At the BLYP level, Bi-site Pb in BiCuPd6 in P4/mmm (1 of 4 replaced) shows a density of states within about 0.4 eV of the Fermi level of 0.900 states/eV per atom.

According to r2SCAN meta-GGA, NaYCoWO6 in P21 has a largest spin moment on one atom of 2.628 μB.

At the r2SCAN meta-GGA level, a neutral Sb vacancy defect (site 3 of 4) in Ga4In3Sb7 in I-4m2 (28 atoms per supercell) shows a calculated gap between filled and empty levels of 0.000 eV.

According to r2SCAN meta-GGA, a (11-20) slab of GaTi2C in R3m (slab thickness = 7.6 Å) has a work function of 2.9 eV.

At the DFT (PBEsol) level, a (110) slab of Zn4RhZr5 in P4/mmm (slab thickness = 9.4 Å) shows a work function of 4.1 eV.

At the TM level, a neutral O vacancy defect (site 8 of 10) in V2NbTaO10 in P1 (28 atoms per supercell) shows a net spin moment of the cell of 1.998 μB and a largest spin moment on one atom of 0.897 μB.

According to EAM (force field), NiCoZr2 in P21/m (remark: doubtful: it relaxed to a cell whose proportions differ from the given one's by over 8%) has a volume of 16 Å³ per atom.

At the DFT-LDA level, AlInSc in P-6m2 shows a density of states within about 0.2 eV of the Fermi level of 0.442 states/eV per atom and a mean Fermi velocity of 4.850 10⁵ m/s.

At the optB88-vdW level, Ta-site Ge (site 1 of 2) in 4Hb-tantalum disulphide (1 of 12 replaced) shows a density of states within about 0.4 eV of the Fermi level of 0.500 states/eV per atom.

According to PET-OMAD-S+D3(BJ) (machine-learned potential), Ga2AlAs3 in C2 has a formation energy of -0.3 eV per atom.

At the TASK level, Zr-site Rh in CdI2-type zirconium(IV) telluride (1 of 9 replaced) shows a density of states within about 0.4 eV of the Fermi level of 0.194 states/eV per atom.

At the LAK level, Hf9Mg2CaN3 in P-3m1 shows a density of states within about 0.4 eV of the Fermi level of 0.564 states/eV per atom.

According to DFT (PBEsol), Co3CSn in R-3m has a volume of 11 Å³ per atom.

According to DFT (PBEsol), FeHfGe in P4/nmm has a density of states within about 0.2 eV of the Fermi level of 0.605 states/eV per atom.

According to DFT (PBEsol), WMoU2B8 in Amm2 has a density of states within about 0.4 eV of the Fermi level of 0.811 states/eV per atom and an energy of mixing from UMoB4 and UWB4 in the Cmmm structure of -0.387 meV/atom.

At the DFT (PBEsol) level, a (10-10)-oriented film of Sn2GaLa6 (slab thickness of about 7 Å, indexed in the ordered cell, La atoms nearest the surface replaced with Ce) shows a work function of 3.0 eV.

At the DFT-LDA level, As-site Sb (site 1 of 2) in Sc8GeAs5 in I-4 (1 of 10 replaced) shows a density of states within about 0.4 eV of the Fermi level of 0.874 states/eV per atom.

At the vdW-DF2 level, a (101) slab of Sn3Sc4Y2O2 in I4/mmm (slab thickness = 12.8 Å) shows a work function of 3.4 eV.

At the DFT (PBEsol) level, a neutral Al vacancy (site 2 of 7) in Al7P6As in R3m (56-atom cell, from the pure elements) shows a formation energy of 4.7 eV.

When SrSiO3 (P21/c) is measured, a = 7.452, b = 6.066, c = 13.479 Å (X-ray diffraction, on the paper's own axes). At the HSE06 hybrid DFT level, δ′-strontium metasilicate in P21/c shows a lattice constant a of 7.478 Å, a lattice constant b of 6.110 Å, a lattice constant c of 13.47 Å and a β of the conventional cell of 116.7 °.

At the HSE12s level, TiZrHf2N4 in P4/mmm shows a density of states within about 0.4 eV of the Fermi level of 0.310 states/eV per atom.

At the HSE06 hybrid DFT level, a (11-20) slab of Cu2NiCo in R-3m (slab thickness = 7.4 Å) (remark: doubtful: the cells may be in different spin or electronic states, so their differences needn't come from the stated change) shows a work function of 4.2 eV.

According to MACE-MPA-0 (machine-learned potential), Ru4Mn4Ti4Zr3Hf in P-43m has a volume of 16 Å³ per atom.

According to DFT (PBEsol), a (11-20) slab of Ni2LaMgP2 in P-3m1 (slab thickness = 7.9 Å) has a work function of 3.7 eV.

At the DFT-LDA level, the neutral Cu interstitial in Ga5InN5As in Cm (36 atoms per supercell) shows a density of states within about 0.4 eV of the Fermi level of 0.101 states/eV per atom.

According to MACE-MPA-0 (machine-learned potential), MgSrBa2Si2 in Pmc21 has a volume of 32 Å³ per atom.

In the lab, Al4C3 (hexagonal, R-3m) shows a refractive index of 2.7 (at 589 nm). At the r2SCAN0 level, tetraaluminium tricarbide in C2/m shows an onset of strong absorption (10 per μm) of 5.097 eV, a reflectance at 589 nm of 19.03 %, a refractive index at 589 nm of 2.548, an extinction coefficient at 589 nm of 0.000, a refractive index at 193 nm of 3.937 and an extinction coefficient at 193 nm of 1.306.

At the BEEF-vdW level, IrCaO4 in P21/c shows a density of states within about 0.4 eV of the Fermi level of 0.635 states/eV per atom, a spin polarisation near the Fermi level of 20.56 % and a largest spin moment on one atom of 0.473 μB.

When undoped CuPS3 (P42/mnm) is measured, the band gap is 2.2 eV (298 K, UV-vis diffuse reflectance). According to HSEsol, S-site Te (2-fold site) in CuPS3 in P42/mnm (1 of 24 replaced) has a calculated widest gap near the Fermi level of 1.739 eV and a calculated gap between filled and empty levels of 1.739 eV.

According to PBEsol+D3(BJ), As substituting for Se (next to 2 Cd and 4 Mg) in Mg2Cd4S3Se3 in P2/m (1 in 6) has a calculated gap between filled and empty levels of 0.000 eV.

According to N12-SX, a (010) slab of SnPb4S5 in C2/m (slab thickness = 8.3 Å) has an electron affinity of 2.9 eV.

Measurements on undoped GeSe2 (P21/c) find a band gap of 2.74 eV (at an unstated temperature). According to r2SCANh, Se-site Bi in germanium(IV) selenide in I-42d (1 of 32 replaced) has a calculated widest gap near the Fermi level of 1.506 eV, a calculated gap between filled and empty levels of 1.506 eV, a net spin moment of the cell of 1 μB and a largest spin moment on one atom of 0.374 μB.